Calculated properties

- WMoS2Se2 (P3m1), +3% biaxial strain in the (0001) plane, other dimensions held: HSE06@PBE calculated minimum direct band gap 1.782 eV; vs experiment: WMoS2Se2 (alloy, P63/mmc): optical gap = 1.74 eV (nanostructure, UV-Vis absorbance)
- Li2MnCoP2 (P-4m2), +1% biaxial strain in the (001) plane: MACE-MPA-0 (machine-learned potential) min. optical phonon freq. at Γ (imag. as negative) 176.1 1/cm
- Ag5CuSn2 (Pm, #6): LDA volume 17 Å3/atom
- WMoTe4, 2D sheet: HSE06@PBE calculated band-gap energy 1.7 eV
- Mg2SSe (P3m1, #156), at 4 GPa: mBJ (remark: doubtful) harmonic average of the effective mass of holes over crystal directions 0.850 m_e
- Ba2FeTeO6 (Fm-3m, #225): GGA-PBEsol ΔH_f -2.0 eV atom⁻¹
- Sr2CaTi3O9 (P4/mmm, #123), at 4.5 GPa: r²SCAN average electron effective mass 0.58 m_e
- YScInN3 (Imm2, #44): GGA-PBEsol volume 13 Å3/atom
- cubic SrTiO3 (Pm-3m), at 4 GPa: PBE0 calculated minimum direct band gap 4.479 eV; vs experiment: SrTiO3 (cubic perovskite, Pm-3m) at ambient pressure: smallest direct gap = 3.77 eV (single crystal, 300 K, spectroscopic ellipsometry)
- Ta3W5 (Pmmm, #47): MS2 volume 16 Å3/atom
- 1T-SnSe2: revPBE+D3(BJ) calculated band-gap energy 0.2 eV; vs experiment: band gap = 1.03 eV
- Mo2RuCu (P4mm, #99): PET-OMat-S (machine-learned potential) C11 257.9 GPa, C12 214.3 GPa, C13 196.0 GPa, C33 313.1 GPa, C44 -11.79 GPa
- WReO6 (P4/mmm, #123), -3% biaxial strain in the (110) plane: GGA-PBEsol density of states within about 0.2 eV of the Fermi energy 0.158 states/eV per atom
- Sr2TiSnO6 (I4/m, #87), -2.4% biaxial strain in the (001) plane: optB88-vdW volume 13 Å3/atom
- K2LiMn3F12 (C2/m, #12): PBE+U ΔH_f -2.9 eV atom⁻¹
- CdZn3O4 (Pm), +2% uniaxial strain along [010]: GGA-PBEsol distance from Cd to its farthest first-shell neighbor 2.209 angstrom, average transverse strain -0.735 %
- TaBGe2 (R3m): GGA-PBEsol density of states within about 0.2 eV of the Fermi energy 0.298 states/eV per atom, mean Fermi velocity ⟨v_F⟩ 7.410 10⁵ m/s
- Li13Sn5 (P-3m1, #164): GGA-PBEsol ΔH_f -0.4 eV atom⁻¹
- Mn4InGaO7 (P6_3/mmc, #194): PBE+U ΔH_f -2.0 eV atom⁻¹
- HfWO4 (Cmmm, #65): GGA-PBE density of states within about 0.2 eV of the Fermi energy 0.705 states/eV per atom
- NiBi2SnO6 (R3, #146): GGA-PBEsol ΔH_f -1.3 eV atom⁻¹
- CuTe (Fm-3m, #225): MS2 density of states within about 0.2 eV of the Fermi energy 0.489 states/eV per atom, mean Fermi velocity ⟨v_F⟩ 9.668 10⁵ m/s
- Ru2GeSi (P2_1, #4), at 3 GPa: GGA-PBEsol distance from Si to its farthest first-shell neighbor 2.980 angstrom, volumetric strain -1.341 %
- MoRu (P-6m2): GGA-PBE mass per unit volume 11.07 g cm⁻³, average nearest-neighbour interatomic distance 2.739 angstrom, unit-cell edge length a 2.770 angstrom, c lattice constant 4.447 angstrom, shortest distance between ruthenium and a neighbouring atom 2.739 angstrom
- Ta3Nb3Sn2 (R32): LAK density of states within about 0.2 eV of the Fermi energy 1.103 states/eV per atom
- In3Al2As2Sb3 (Imm2): rev-vdW-DF2 calculated band-gap energy 0.0 eV
- tetragonal FeTe: LDA magnetization M 0.7 μ_B/atom
- CrZrCN (P4/mmm, #123): GGA-PBE density of states within about 0.2 eV of the Fermi energy 0.450 states/eV per atom, mean Fermi velocity ⟨v_F⟩ 4.006 10⁵ m/s, electron spin polarization in an energy window around E_F 43.97 %, largest local spin magnetic moment μ_spin 2.176 μ_B
- IrPt3GeSi3 (Pm, #6): GGA-PBE volume 15 Å3/atom
- Li3PO4 (Pnma), -2% biaxial strain in the (001) plane: HSE06@PBE calculated minimum direct band gap 7.898 eV; vs experiment: unstrained Li3PO4 (Pnma): optical gap = 8.37 eV (single crystal, 78 K, optical absorption edge at K = 100 cm-1)
- LiPbN (P4_2/mmc, #131): PET-MAD-S 1.6 (machine-learned potential) (remark: without LO-TO splitting) highest optical phonon frequency at Γ 730 1/cm
- Ca2ScVO6 (I4/m, #87), +2% biaxial strain in the (001) plane: LDA average electron effective mass 0.88 m_e